DFT results

HSE06+D3 predicts that orthorhombic Zn2GaO2N [Cmc2_1, orthorhombic] has a calculated minimum vertical gap between the valence and conduction bands of 2.46 eV, a calculated band gap with SOC of 2.46 eV, a D_calc of 5.95 g/cm3 and an energy relative to competing phases of 6 meV atom⁻¹.

the Boltzmann equation for a metal (r²SCAN, scaled by Ziman's formula, with PBEsol's spin-orbit correction) gives Sc2TaB6 [P6/mmm] a r2SCAN Ziman electron-phonon resistivity at 77 K, SOC-corrected where applicable of 0.55 μΩ-cm.

r²SCAN, for the best-conducting or the mean polarisation gives cubic Sc6Mg2N [Fm-3m, cubic] (remark: above a zero of ε1 at 0.19 eV that is too damped to count) a lowest plasmon excitation energy (polarization-averaged or polarized along the best-conducting direction) of 12.24 eV.

HSE06 with spin-orbit coupling where it matters, averaged at 300 K, over all directions gives monoclinic silver orthovanadate an avg. mh* at the HSE06 level of 1.33 m_0.

r²SCAN predicts that the tetragonal Sc2InAl (101) surface [P4/mmm, tetragonal] has an E_vac − EF of 3.9 eV.

the bands' velocities (r²SCAN, with PBEsol's spin-orbit correction) gives tetradymite-type Hf2PTe2 [R-3m] a plasma energy ħω_p calculated with r2SCAN, including any SOC shift of 3.62 eV.

a photodiode's simulation (drift-diffusion, with HSE06's gap and carriers and r²SCAN's spectrum) gives LaTeI [Pnma] (wavelength: 193, thickness: 2000, diameter: 50, bias: 3, gap: HSE06, bands: hse06) a PD bandwidth of 1.45 GHz, a quantum efficiency at a wavelength of 193 nm of 100 %, a bandwidth-efficiency product of 1.45 GHz and a saturation photocurrent per unit area of 86.6 A/cm².

PBEsol gives defect chalcopyrite CdAl2Se4 [I-4] (temperature: 300, grain: 20) a PBEsol phonon thermal conductivity in the c direction at 300 K from the Boltzmann transport equation of 4.43 W m⁻¹ K⁻¹.

r²SCAN gives K2VS2F [P-3m1] a modulus of rigidity of 29 GPa and a Young's modulus of 74 GPa.

r²SCAN+rVV10 gives monoclinic Th4OsBi3 [P2/c, monoclinic] a calculated bandgap of 0.0 eV.

HSE06, on the structure from r²SCAN+U gives ZnNiFe4O8 [F-43m] an ε∞ of 4.87.

r²SCAN+rVV10 gives the (20-1) surface of monoclinic GaTe [C2/m] a specific surface energy of 0.1 J/m2.

In experiments on Mg0.25Zn0.75O (alloy, wurtzite, P63mc), the band gap is 3.8 eV (film, 300 K, optical absorption). HSE06 gives MgZn3O4 [R3m] a calculated minimum vertical gap between the valence and conduction bands of 2.81 eV.

r²SCAN predicts that tetragonal Mg3HgTe4 [I-42m, tetragonal] has a volume per atom of 34 Å3/atom.

Boltzmann equation in r²SCAN, with S's mass set to 16 predicts that tetragonal Sc2GeS [I4_1/amd, tetragonal] (temperature: 300, mass of: S, mass: 16.0) (remark: without scattering by electrons; metallic, and in good metals electrons carry most of the heat; the lattice part leaves out scattering by electrons, so may be too high) has an average lattice thermal conductivity at 300 K (BTE, r2SCAN) with the atomic mass of one element changed of 19.68 W m⁻¹ K⁻¹, a r2SCAN Boltzmann-transport lattice thermal conductivity κl along the best-conducting direction at 300 K after mass substitution on one element of 22.19 W m⁻¹ K⁻¹, a minimum over directions of the lattice thermal conductivity κl at 300 K from r2SCAN Boltzmann transport with mass substitution on one element of 14.65 W m⁻¹ K⁻¹, a ratio of maximum to minimum directional lattice thermal conductivity at 300 K from the Boltzmann transport equation with r2SCAN and an altered atomic mass for one element of 1.51, a mean phonon thermal conductivity of the isotopically pure crystal at 300 K from the Boltzmann transport equation in r2SCAN, with the mass of one element altered of 20.72 W m⁻¹ K⁻¹ and a κph,a (300 K, r2SCAN BTE, modified mass for one atomic species) of 22.19 W m⁻¹ K⁻¹.

HSE06 predicts that chalcopyrite MgSnAs2 [I-42d, tetragonal] (carriers: electrons) has a HSE06 conduction-band effective mass in the light-mass direction of 0.10 m_0, a me* (HSE06, heaviest direction) of 0.10 m_0, an assured electron density-of-states effective mass (HSE06) of 0.09 m_0, an n-type Fermi surface complexity factor Nv*K* from HSE06 of 0.9, an assured HSE06 conduction-band complexity factor of 0.9 and a minimum vertical separation between the two lowest conduction bands near the CBM (HSE06) of 0.76 eV.